DFT results

compound  symmetry  system  measured  functional  remark  result
rock salt GaN with Ti on 18.8% of the cation sites and compensating vacancies on 6.25% of the cation sites  -  stress-free, one quasi-random Ga36Ti9N48 cell  -  r²SCAN  not checked against measurements  lattice parameter a 4.230 Å
wurtzite AlN with B on 8.33% of the cation sites and Lu on 8.33% of the cation sites  -  stress-free, one quasi-random Al40B4Lu4N48 cell  -  GGA-PBEsol  not checked against measurements  lattice parameter a 3.126 Å; lattice parameter c 4.952 Å
Pca2₁ HfO2 with 6.25% Ce on the cation sites  -  (111) film, +1% biaxial strain, one Hf30Ce2O64 SQS  -  LDA  not checked against measurements  lattice parameter a 5.220 Å; cell length b 5.030 Å; lattice parameter c 5.046 Å
HfRhGe  P-62m  -  a = 6.591, c = 3.882 Å (X-ray powder diffraction)  r²SCAN  -  lattice parameter a 6.573 Å; c 3.921 Å
w-Al0.75Sc0.25N:(Be,O) with Be substituting 4.17% of cations and O substituting 4.17% of anions  -  0 GPa, Al34Sc12Be2N46O2 quasirandom supercell, single configuration  -  LDA  not checked against measurements  lattice parameter a 3.203 Å; lattice parameter c 4.909 Å
zb-GaN:B with B on 2.08% of cation sites  -  0 GPa, Ga47BN48 quasirandom supercell, single configuration  -  r²SCAN+rVV10  not checked against measurements  lattice parameter a 4.471 Å
germanium-alloyed rutile TiO2 containing 4 Ge in place of Ti per 8 formula units  -  one SQS supercell relaxed to zero stress, Cm symmetry, parent rutile axes, a ≤ b  -  LDA  not checked against measurements  lattice parameter a 4.472 Å; unit-cell dimension b 4.472 Å; c 2.899 Å; V/f.u. 28.99 Å³; maximum deviation of the cell angles from 90° 0.2 °
hexagonal wurtzite AlN containing scandium on 41.7% of cation sites, arranged as whole columns along [0001]  -  fully relaxed Al28Sc20N48 supercell  -  LDA  -  lattice parameter a 3.297 Å; lattice parameter c 4.851 Å